Simulation summary

Measurements on KAg3Se2 (C2/m) find a thermal conductivity of 0.4 W/(m K) (295 K, approximate value from the abstract).
Q: What does PET-MAD-S 1.6 (machine-learned potential) give for KAg<sub>3</sub>Se<sub>2</sub> [P-3m1]?
A: The lowest zone-centre optic mode frequency (negative when imaginary) is 37.31 cm⁻¹, the directionally averaged lattice thermal conductivity κ<sub>L</sub> at 300 K is 0.455 W/m-K, the basal-plane (⊥ c) lattice thermal conductivity at T = 300 K is 0.562 W/m-K, the lattice thermal conductivity κ<sub>L</sub> along c at 300 K is 0.242 W/m-K and the lattice thermal conductivity (κ<sub>xx</sub> + κ<sub>yy</sub> + κ<sub>zz</sub>)/3 at 300 K with one isotope per element is 0.456 W/m-K.

Q: What does r2SCAN give for Mn<sub>4</sub>Pd<sub>3</sub>Ni [P4/mmm]?
A: The lowest zone-centre optic mode frequency (negative when imaginary) is 76.37 cm⁻¹.